## tetragonal Zn₅Cu₄ (I4/mmm)
SOGGA results
density of states N(E) averaged over approximately EF ± 0.2 eV: 0.215 states/eV per atom

## triclinic C₂₀H₁₀Br₈O₄ (P-1)
DFT-LDA results
volume: 13 Å^3/atom

## ZrPd5Ag2 (I4/mmm)
WC results
remark: doubtful: it includes the strain energy of another functional's geometry
formation energy per atom: -0.5 eV atom⁻¹

## monoclinic VMo₂Nb₃C₂N₄ (Cm)
DFT (r2SCAN) results
calculated density: 7.995 g/cm3
mean nearest-neighbour (NN) spacing: 2.155 angstrom
a-axis lattice constant: 12.45 angstrom
unit cell dimension b: 2.908 angstrom
length of lattice vector c: 7.590 angstrom
β angle of the conventional unit cell: 114.6 degrees

## tetragonal Ni₄YSi₆ (I-42m)
PET-OMat-S (machine-learned potential) results
remark: without LO-TO splitting
top zone-centre optical mode: 450 cm-1

## orthorhombic PdHf₂C (Cmcm)
hybrid DFT (HSE06) results
density of states N(E) averaged over approximately EF ± 0.2 eV: 0.378 states/eV per atom

## tetragonal Al₃Cu₈CoTi₄ (P4/mmm), ε_biax = +1.6% in the (001) plane, all other strains zero
HISS results
remark: doubtful: the cells may be in different spin or electronic states, so their differences needn't come from the stated change
net magnetization: 0.4 Bohr magnetons per atom

## monoclinic TlH₂N (P2₁/m), +0.5% (001) biaxial strain
vdW-DF2 results
hole effective mass (harmonic mean over directions): 0.820 m₀

## monoclinic Rh₃IrMo₈Nb₄ (Cm), -3% (001) biaxial strain
DFT (PBEsol) results
density of states N(E) averaged over approximately EF ± 0.4 eV: 1.041 states/eV per atom
elastic strain energy: 50.32 meV/atom
average of the two in-plane principal stresses (tension taken as positive): -18.10 GPa

## orthorhombic Cd₂Zn₂S₂SeTe (Amm2)
DFT (PBEsol) results
hole effective mass (harmonic mean over directions): 0.201 m₀

## orthorhombic Cu₃AgCo₃ (Imm2)
DFT-LDA results
density of states N(E) averaged over approximately EF ± 0.2 eV: 0.941 states/eV per atom
spin polarization near EF: -62.78 %
maximum atom-resolved spin moment: 1.467 μB

## Bi2O2Se (I4/mmm), -0.75% uniaxial strain along [100]
OFR2 results
remark: doubtful: the result may have an error that comes from the set-up or the analysis
conduction-band effective mass: 0.17 m₀
lab value: unstrained Bi2O2Se (I4/mmm): electron mass 0.13 m_e (in the basal plane, Shubnikov-de Haas oscillations)

## Hf2InN (R-3m)
DFT (r2SCAN) results
calculated band gap: 0.0 eV

## C13H11Br2N2Sb (Cm), +1.6% biaxial strain in the (001) plane
DFT (r2SCAN) results
calculated band gap: 2.3 eV

## N3Br (Cmc21), at 4 GPa
r2SCAN+D3(BJ) results
volume: 15 Å^3/atom

## orthorhombic In₅AgY₆ (Cmmm)
DFT (PBEsol) results
density of states N(E) averaged over approximately EF ± 0.4 eV: 0.661 states/eV per atom

## orthorhombic Cu₁₂AgNiGe₂ (Imm2)
N12 results
density of states N(E) averaged over approximately EF ± 0.4 eV: 0.318 states/eV per atom

## tetragonal NiSrGe₃ (I4mm)
DFT (r2SCAN) results
density of states N(E) averaged over approximately EF ± 0.2 eV: 0.340 states/eV per atom

## tetragonal CdAg₄La₅ (P4/mmm), -1% (001) biaxial strain
DFT (r2SCAN) results
perpendicular strain ε⊥ along the (001) normal: 1.256 %

## rhombohedral AlNiSc₂O₆ (R3)
optB88-vdW results
calculated band gap: 0.0 eV

## cubic ZnFe₃ (Fm-3m)
v2-sregTM results
net magnetization: 1.8 Bohr magnetons per atom

## half-Heusler HfPtPb (F-43m)
PET-OMAD-S (machine-learned potential) results
Voigt–Reuss–Hill shear modulus: 52.25 GPa
E_VRH: 138.4 GPa
stiffness matrix element C11: 189.7 GPa
stiffness matrix element C12: 101.9 GPa
stiffness matrix element C44: 58.70 GPa
polycrystalline Poisson's ratio ν (Hill average): 0.324

## monoclinic Sr₂GeS₃ (C2/c)
HSE03 results
absorption edge at α = 10 μm⁻¹: 3.229 eV
reflectivity at 589 nm: 20.74 %
refractive index at 589 nm: 2.673
imaginary part of the refractive index at 589 nm: 0.000
refractive index at 193 nm: 1.400
imaginary part of the refractive index at 193 nm: 1.340

## orthorhombic AgNb₅ (Cmmm), uniaxial [001] strain of -1.6%
DFT (r2SCAN) results
first-shell Ag bond distance (max.): 3.317 angstrom
⟨ε⊥⟩: 0.582 %

## tetragonal zirconium germanate (I-4m2)
DFT (PBEsol) results
lowest optical-branch frequency at the BZ center (negative for an imaginary mode): 153.0 cm-1
mean clamped-ion dielectric constant: 4.448
isotropically averaged refractive index n(λ → ∞): 2.109
refractive index difference ne − no: 0.020

## hexagonal indium monosulfide (P6₃/mmc)
GLLB-SC results
hole effective mass (harmonic mean over directions): 0.464 m₀

## HfZrTiVS8 (P2/m), on the lattice of HfZrTiSnS8
hybrid DFT (HSE06) results
maximum atom-resolved spin moment: 1.129 μB

## trigonal NiPt₂Zr₃Ge₃ (P3m1), -0.5% (11-20) biaxial strain
hybrid DFT (HSE06) results
perpendicular strain ε⊥ along the (11-20) normal: 0.399 %

## cubic Ni₃W (Pm-3n)
DFT (r2SCAN) results
a-axis lattice constant: 4.549 angstrom
calculated density: 12.70 g/cm3
mean nearest-neighbour (NN) spacing: 2.342 angstrom

## Zn3Al2Se6 (R3)
DFT (PBEsol) results
formation energy per atom: -0.7 eV atom⁻¹

## Sc4FeAl3 (P4/mmm)
DFT-LDA results
density of states N(E) averaged over approximately EF ± 0.2 eV: 0.400 states/eV per atom

## K2Au2HfTe4 (C222)
PET-MAD-S 1.6 (machine-learned potential) results
K0: 26 GPa